Computed values

HSE06 hybrid DFT run on In4ClI3 (space group Cmmm) finished: theoretical widest gap near the Fermi level = 1.702 eV, theoretical gap between filled and empty levels = 1.702 eV
DFT (PBEsol) run on CuCNS (space group P63mc), Si substituting for N, 1 in 8 (remark: doubtful: the moment doesn't fit the electron count, so bands are partly filled on this k-mesh) finished: theoretical widest gap near the Fermi level = 1.370 eV, theoretical gap between filled and empty levels = 0.000 eV; vs expt.: undoped CuCNS (P63mc): band gap = 3.6 eV
r2SCAN+rVV10 run on Bi3Te2S (space group P-3m1), Cd substituting for Bi (next to 6 Te), 16.7% Cd finished: theoretical widest gap near the Fermi level = 0.214 eV, theoretical gap between filled and empty levels = 0.000 eV
MACE-MPA-0 (machine-learned potential) run on ordered CdGeP1.5As0.5 (space group C2, No. 5), C on the As site, 1 of 4 replaced finished: substitution energy = 2.37 eV
PET-OMat-S (machine-learned potential) run on Ta4Cr9 (space group R-3m, No. 166), neutral C interstitial, Cr-rich case, periodic cell with 52 atoms finished: formation energy = 0.31 eV
optB88-vdW run on TaRu (space group P4/mmm) finished: density of states within about 0.4 eV of the Fermi level = 1.007 states/eV per atom
DFT (PBEsol) run on Mg2Zn3Se4Te (space group R3m), (11-20) surface, 8.2 Å film finished: theoretical smallest direct gap = 2.064 eV
r2SCAN meta-GGA run on Zr6CoSe2 (space group P31m, No. 157), neutral Zr monovacancy (14-fold site), 27-atom supercell finished: density of states within about 0.4 eV of the Fermi level = 0.721 states/eV per atom
OFR2 run on Sc3SnO (space group Pm-3m), C substituting for O, 1 in 8 (remark: doubtful: it includes the strain energy of another functional's geometry) finished: substitution energy = 3.25 eV
r2SCAN meta-GGA run on LaFeO3 (lanthanum ferrite) (space group Imma, No. 74) finished: density of states within about 0.4 eV of the Fermi level = 0.187 states/eV per atom, spin polarisation near the Fermi level = -31.69 %, largest spin moment on one atom = 4.031 μB; vs expt.: LaFeO3 (orthorhombic perovskite, Pnma): ordered moment = 4.6 μB (for Fe)
PBEsol+D3(BJ) run on In7GaSe5S3 (space group Pm), sheet, 1 layer finished: electron effective mass = 0.19 electron masses
DFT (PBEsol) run on calcium titanate-type magnesium aluminate, Mn on the Mg site, 1 of 6 replaced (remark: doubtful: two programs disagree under PBEsol) finished: substitution energy = 3.30 eV
DFT (PBEsol) run on Rb2KRhF6 (space group Fm-3m, No. 225), (110) face, 9.4 Å thick layer finished: surface energy = 0.35 J/m²
SevenNet-l3i5 (machine-learned potential) run on Cd2HgO3 (space group R-3m, No. 166), (10-10) face, 3.9 Å thick layer finished: surface energy = 0.79 J/m²
BEEF-vdW run on InBSb2 (space group P3m1, No. 156), (11-20) face, 8.1 Å thick layer finished: surface energy = 0.10 J/m²
HSE06 hybrid DFT run on LaScGeO5 (space group C2/c), Ba substituting for La, 1 in 4 finished: lattice constant a = 6.921 Å, lattice constant b = 9.355 Å, lattice constant c = 7.446 Å, mean distance from the doped site to its 7 nearest neighbours = 2.748 Å, change in volume per atom = 3.018 %